DFT results

* SrYGa (No. 139): r2SCAN volume per atom 32.2 Å³/atom
* Ag2O3 (Fdd2): WC volume per atom 12.3 Å³/atom [measured: volume 12.36 Å³/atom (diffraction)]
* Ca₄IrRhAg₂N₂ (No. 139): MACE-MPA-0 (machine-learned potential) volume per atom 19.5 Å³/atom
* Ti₂ZrS₄Se₂ (No. 156), -0.5% isotropic strain within the (0001) plane: r2SCAN+D3(BJ) volume per atom 21.0 Å³/atom
* SrAg4Sb2 (R-3m): rVV10 volume per atom 24.3 Å³/atom [measured: volume 23.19 Å³/atom (295 K, diffraction)]
* HfZrTiTeS₅ (No. 1): HSE06+D3(BJ) volume per atom 21.8 Å³/atom
* ZnGe₂ (No. 225): PET-OMat-S (machine-learned potential) volume per atom 19.8 Å³/atom
* MgCd2ZnTe4 (R3m): PBEsol volume per atom 32.4 Å³/atom
* Lu6As2PSb3 (C2/m): HSE06 volume per atom 25.2 Å³/atom
* MoWTi₂Si₂Ge₆ (No. 5): r2SCAN+SOC volume per atom 15.0 Å³/atom
* NbS (No. 187): GAM volume per atom 15.3 Å³/atom [measured: volume 15.55 Å³/atom (diffraction)]
* Be₄TeS₃ (No. 6): r2SCAN+D3(BJ) volume per atom 17.8 Å³/atom